Calculated properties

Measurements on Co2P2O7 (P21/c) find a volume of 10.99 Å³/atom (173 K, diffraction). At the r2SCAN+U level, Co2P2O7 (P21/c) shows a cell volume per atom of 10.8 Å³/atom.
According to r2SCAN, a neutral missing Si atom in MgAg2SiTe4 (I-42m, no. 121) has a M_tot(with vacancy) − M_tot(pristine) of 0.00 μB.
At the r2SCAN+rVV10 level, K3GaV2O8 (P-3m1) shows a compression modulus of 67 GPa.
At the r2SCAN level, the (201) surface plane of Zn2PtCa3 (Pnma, no. 62) shows a surface energy of 0.64 J m-2.
According to LDA, the (001) surface plane of MoZrSi (Pnma, no. 62) has an electron work function of 4.35 eV.
According to r2SCAN, a neutral Ni vacancy in FeNi4Pt4 (I4/mmm) (Ni-rich) has a formation energy E_f of 1.49 eV.
According to HSE06, ZnSrO2 (Pnma, no. 62) has a smallest vertical energy difference, up to 5 eV, between the electron band and the next band near the conduction band edge in HSE06 of 1.38 eV.
At the r2SCAN level, Ni12SiAs3 (P4/mmm) shows a calculated density of 9.03 g/cc, a signed distance to the hull of all other phases (positive above) of 58 meV/atom, a cohesive energy of the solid of 4.51 eV/atom and a DOS at the Fermi level of 0.74 per eV per atom.
According to HSE06, ReAs4 (P-1, no. 2) has a calculated bandgap energy of 0.34 eV.
At the HSE06 level, Ca3MoN4 (Pmn21) shows a calculated minimum direct band gap of 3.75 eV, a calculated density of 3.45 g/cc and a signed distance to the hull of all other phases (positive above) of -66 meV/atom.
According to r2SCAN, ScAs5 (P21/m, no. 11) has a cell volume per atom of 22.4 Å³/atom.
At the r2SCAN level, the (100) surface of cubic MoC (Fm-3m) shows a surface energy of 0.95 J m-2.
According to RPA, on RPBE's structures, the (0001) surface plane of RuZrSi (P-62m, no. 189) (sites: 1) has a ΔE_H* (RPA) of -1.16 eV.
At the HSE06 level, ScBeLa3S7 (P63, no. 173) shows a net spin moment of 0.00 μB per atom.
At the r2SCAN level, NbTb3O7 (Cmcm, no. 63) shows a rigidity modulus of 91 GPa and a Young's modulus E of 229 GPa.
At the HSE06 level, HgAg2SiSe4 (I-42m, no. 121) shows a calculated minimum direct band gap of 0.99 eV.